rutile MnF2 (space group P42/mnm) / DFT (r2SCAN) / largest on-site spin moment 4.245 μ_B [measured: ordered moment = 5.12 μB (for Mn, neutron powder diffraction)]
ZnIn2S4, sheet, +2.4% biaxial strain in its plane / PET-MAD-S 1.6 (machine-learned potential) / minimum optical phonon frequency ω<sub>min</sub> at the Γ point (imaginary modes negative) 19.43 cm⁻¹
alpha-cristobalite germanium dioxide / DFT (PBE) (remark: doubtful) / ⟨d<sub>NN</sub>⟩ 1.765 angstrom
orthorhombic CoPd<sub>3</sub>Fe<sub>2</sub> (space group Amm2, No. 38) / DFT (PBEsol) / DOS near E<sub>F</sub> (about ±0.2 eV) 0.995 states/eV per atom / spin polarization near the Fermi level -72.16 % / largest on-site spin moment 2.846 μ_B
cubic LiPb<sub>2</sub>ReO<sub>6</sub> (space group Fm-3m, No. 225) / DFT (PBEsol) / volume per atom 12.2 Å³ per atom
lautite (CuAsS) (space group Pnma) / DFT (r2SCAN) (remark: doubtful: it includes the strain energy of another functional's geometry) / formation enthalpy -0.25 eV per atom [measured: formation enthalpy = -64.3 kJ/mol (at 298 K, by electromotive force measurements)]
ordered In0.25Ga0.25Al0.5Sb (space group Amm2) / DFT (PBEsol) / a-axis length 4.418 angstrom / b-axis length 8.841 angstrom / unit-cell edge length c 12.45 angstrom / density 4.954 g/cc / ⟨d<sub>NN</sub>⟩ 2.677 angstrom
trigonal CdZnS<sub>2</sub> (space group P3m1, No. 156), +3% biaxial strain in the (10-10) plane, other dimensions held / SCAN / calculated VBM–CBM gap 1.53 eV
copper (Cu) / DFT (PBEsol) / volume per atom 11.4 Å³ per atom [measured: volume = 11.81 Å³/atom (diffraction)]
GeZrO4 (space group P-4m2) / DFT (r2SCAN) / m<sub>e</sub>* 0.28 m_e
tetragonal BaCaTi<sub>2</sub>O<sub>6</sub> (space group P4/mmm, No. 123), -1% uniaxial strain along [110] / DFT (PBEsol) (remark: doubtful) / directionally averaged hole effective mass (harmonic mean) 1.187 m_e
rhombohedral MgAl (space group R-3m, No. 166) / DFT (PBE) / C<sub>13</sub> 37.14 GPa / C<sub>33</sub> 103.9 GPa / C<sub>44</sub> 30.58 GPa / Poisson's ratio (Voigt–Reuss–Hill average) 0.278 / longitudinal sound speed in the polycrystalline material 6.411 km s⁻¹ / shear sound speed (polycrystalline) 3.556 km s⁻¹
HfSn3O8 (space group Cmmm), -1.5% biaxial strain in the (001) plane, other dimensions held / SevenNet-0 (machine-learned potential) / E<sub>strain</sub> 6.783 meV/atom / mean in-plane stress (negative in compression) -5.967 GPa
tetragonal NbZrSi<sub>2</sub>O<sub>8</sub> (space group I-4m2, No. 119), +3% biaxial strain in the (110) plane, other dimensions held / DFT (PBEsol) / ⟨d<sub>NN</sub>⟩ 1.743 angstrom / min. Zr–1NN distance 2.182 angstrom / distance from zirconium to the furthest atom in its first coordination sphere 2.286 angstrom
PbSnNF, 2D sheet / WC (remark: doubtful: it relaxed to a cell whose proportions differ from the given one's by over 8%) / WF 4.88 eV
Pd2Pt2SeSTe2 (space group P3m1) / DFT (PBEsol) / calculated VBM–CBM gap 0.00 eV